crystal, space group, system, measured, method, remark, result
monoclinic LiV15C8, Cm, -, -, r2SCAN meta-GGA, -, volume 10.8 Å³ per atom
KTaO3, Pm-3m, -, density 6.97 g/cm³ (perovskite), r2SCAN+rVV10, -, density 7.05 g/cm³; energy above competing phases -95 meV/atom; cohesive energy 6.55 eV/atom
(2 0 -1) monoclinic ScTeSe4 surface, C2/m, -, -, r2SCAN+rVV10, -, work function 5.11 eV
monoclinic Li4CrTiO6, C2, -, -, r2SCAN+U, -, bulk modulus 116 GPa
orthorhombic NiMn2S4, Imma, -, -, r2SCAN meta-GGA, -, formation energy -0.79 eV per atom
hexagonal Pd2Si3, P6_3/mmc, -, -, r2SCAN meta-GGA, -, volume 15.7 Å³ per atom
MnB2O4, P21/c, (10-1) surface, -, r2SCAN+U, -, surface energy 1.01 J/m²
monoclinic K3TiS3, C2/m, -, -, r2SCAN meta-GGA, -, net magnetic moment 0.00 μB per atom
Ba3AlP3, Cmce, -, -, HSE06 hybrid DFT, -, calculated band gap 1.35 eV
(0001) hexagonal Ca2PdGe3 surface, P6/mmm, slab: large, -, RPBE, -, adsorption energy of H by RPBE -0.58 eV; adsorption energy of N by RPBE -0.15 eV; adsorption energy of H less that of N by RPBE -0.427 eV
K4Hf5O12, P-3m1, -, -, G0W0 from r2SCAN (with r2SCAN's spin-orbit coupling added), -, calculated least direct gap by G0W0 with spin-orbit coupling 5.39 eV; calculated excess of the least direct gap over the band gap by G0W0 with spin-orbit coupling 0.00 eV
orthorhombic Ag2SiS3, Cmc2_1, -, -, DD-RSH-CAM with spin-orbit coupling, -, calculated excess of the least direct gap over the band gap by DD-RSH-CAM 0.46 eV
monoclinic Zn2P2S6, C2/m, -, "optical gap 3.3 eV (taking the gap as direct, at room temperature, from a Tauc plot of absorption, on a single crystal)", HSE06+D3, -, calculated band gap 3.30 eV
LiIrIn2, Fm-3m, -, -, r2SCAN meta-GGA, -, calculated band gap 0.00 eV
monoclinic AgBi15Ge16Te48, C2, -, -, r2SCAN+rVV10, -, formation energy -0.17 eV per atom
Cr2Rh3, I4/mmm, (107) surface, -, r2SCAN+rVV10, -, work function 4.52 eV
rhombohedral YBiTe3, R3m, -, -, vdW-DF-cx, -, exfoliation energy 25.9 meV/Å²; depth of a free layer's highest filled level below the vacuum's 5.558 eV; net moment of a free layer 0 μB per nm²; calculated excess of a free layer's least direct gap over its band gap 0.00 eV; calculated excess of a free layer's band gap over the crystal's 0.34 eV
(1 1 0) cubic AlSb surface, -, against: CdTe, "ionisation energy 5.22 eV (single crystal, (110) face, 2e+17 carriers per cm³, 300 K, p-type, photoemission threshold), electron affinity 3.6 eV ((110) face, photoelectric threshold minus the band gap)", r2SCAN+rVV10, -, semilocal ionisation energy 5.02 eV; semilocal electron affinity 3.63 eV
tetragonal NdMnO4, I4_1/amd, -, -, "r2SCAN, with faces that a learned potential relaxed and DFT didn't", -, "formation energy of a 5 nm particle, from slabs that a learned potential relaxed and DFT didn't -2.496 eV per atom"
orthorhombic Ba2ZrO3, Immm, -, -, r2SCAN meta-GGA, -, shear modulus 44 GPa; Young's modulus 113 GPa
Ag2HgS2, C2/m, -, Ag2HgS2 (P21/c): volume 20.34 Å³/atom (diffraction), r2SCAN+rVV10, -, volume 22.7 Å³ per atom
SnP2S6, R3, -, -, HSE06+D3, -, formation energy -0.36 eV per atom
orthorhombic CdZn2O3, Cmc2_1, -, -, r2SCAN+rVV10, -, volume 13.0 Å³ per atom
chalcopyrite LiInS2, -, -, LiInS2 (Pna21): volume 22.43 Å³/atom (diffraction), r2SCAN meta-GGA, -, volume 22.8 Å³ per atom
BiSb3Te6, R-3m, interstitial Li, -, a hydrogen-like model (on r2SCAN+rVV10's band mass), a hydrogen-like estimate, "defect's donor level, below the conduction-band bottom 0.00 eV; defect's deepest level, from the nearer band edge 0.00 eV"
(2 2 1) monoclinic AgSi15B8P8 surface, C2, -, -, r2SCAN meta-GGA, -, surface energy 1.56 J/m²
rhombohedral Ba3Dy4O9, R32, -, -, HSE06 hybrid DFT, 4f levels left out, calculated band gap 4.72 eV
monoclinic Cu2HgSiTe2Se2, C2, -, -, r2SCAN+rVV10, -, flatness of the equilibrium shape 1.252; mean surface energy of the equilibrium shape 0.49 J/m²
monoclinic Lu12NbSb3O28, C2/m, -, -, r2SCANh, -, net magnetic moment 0.00 μB per atom
(1 0 0) orthorhombic MoAs2O6 surface, Fmm2, -, -, r2SCAN+rVV10, -, semilocal electron affinity 4.98 eV; semilocal ionisation energy 7.24 eV
(0001) rhombohedral Li3Ag3Sn surface, R3m, -, -, the study of adsorption in HSE06+D4 (starting from r2SCAN+rVV10's structures), -, adsorption energy of H by HSE06+D4 0.03 eV
orthorhombic perovskite NdLuO3, -, -, -, "HSE06 with spin-orbit coupling where it matters, at 300 K", without spin-orbit coupling, density-of-states mass of the electrons in HSE06 0.49 mₑ